DFT results

Experimentally, MnNiO3 (rhombohedral, R-3) has a band gap of 2.2 eV (nanostructure, UV-visible absorption). When MnNiO₃ (C2/m) is calculated with hybrid DFT (HSE06), the calculated least direct gap is 3.38 eV, the density is 5.21 g/cm³ and the energy above competing phases is 69 meV/atom.
We ran DFT (r2SCAN) on an AsHfO₅Tl(100) slab (P4₁) (remark: may be polar) and found that its surface energy is 0.9 J/m².
When In₂Ni₃Sn (Pmma) is calculated with DFT (r2SCAN), the formation energy is -0.2 eV per atom.
As measured, AlN (wurtzite, P63mc) has a formation enthalpy of -318.4 kJ/mol (300 K). We ran DFT (r2SCAN) on AlN (Pbca) and found that its formation energy is -1.6 eV per atom.
When Hf₆N₆ScSn₂ (P-3m1) is calculated with DFT (r2SCAN), the calculated band gap is 0.0 eV.
When Ge₂Zr (Cmmm) is calculated with DFT (r2SCAN), the density is 7.12 g/cm³, the energy above competing phases is 81 meV/atom, the cohesive energy is 5.03 eV/atom and the states at Fermi level is 0.25 per eV per atom.
When the (11-20) surface of CuSe (P63mc) is calculated with DFT (r2SCAN), the surface energy is 0.5 J/m².
When AgAl₂F₈H₇N₂ (P1) is calculated with DFT (r2SCAN), the magnetic moment is 0.0 μB per atom.